First-principles data

Task: estimate the r2SCAN+D3 result for chalcopyrite CuGaS2 [I-42d].
Answer: elastic constant C33 123 GPa, elastic constant C44 54.9 GPa and elastic constant C66 55.4 GPa

Task: estimate the rVV10 result for Tl2SeO4 [Pnma].
Answer: volume 18.9 Å³ per atom
Measurements on it find a volume of 18.91 Å³/atom (diffraction).

Q: What does DFT (PBE) give for GdSi [No. 62]?
A: The energy of formation is -0.81 eV per atom.

Task: estimate the r2SCANh result for rock salt TiC [No. 225].
Answer: volume 10.1 Å³ per atom
As measured, TiC (Fm-3m) has a volume of 10.13 Å³/atom (diffraction).

Task: estimate the r2SCAN meta-GGA result for TaCl3 [No. 12].
Answer: calculated least direct gap 0.64 eV

Task: estimate the DFT (PBE) result for SbSeI [No. 62] (remark: the highest of several in any direction).
Answer: LO phonon at Γ 213 cm⁻¹

Q: What does PBEsol with ACBN0's U's give for sulvanite (Cu3VS4) (r2SCAN-optimized structure)?
A: The calculated band gap is 1.25 eV.
Measurements on it find a band gap of 1.3 eV (infrared absorption edge).

Task: estimate the HSE06 hybrid DFT result for rock salt MgO.
Answer: bulk modulus 167 GPa
Experiment gives it a bulk modulus of 163 GPa (periclase, adiabatic).

Task: estimate the BEEF-vdW result for thenardite-type Cd2SiO4.
Answer: elastic constant C33 243 GPa, elastic constant C44 22.6 GPa and elastic constant C66 36.6 GPa

Task: estimate the rVV10 result for Na3MoO4Cl [No. 129].
Answer: volume 16.5 Å³ per atom
In the lab, it shows a volume of 16.66 Å³/atom (296 K, diffraction).

Task: estimate the PBE0 result for CuFeSe2 [No. 111] (r2SCAN-optimized structure).
Answer: calculated band gap 2.21 eV

Q: What does r2SCAN meta-GGA give for cubic perovskite KNbO3?
A: The volume is 12.8 Å³ per atom.
Experimentally, KNbO3 (P4mm) has a volume of 12.98 Å³/atom (diffraction).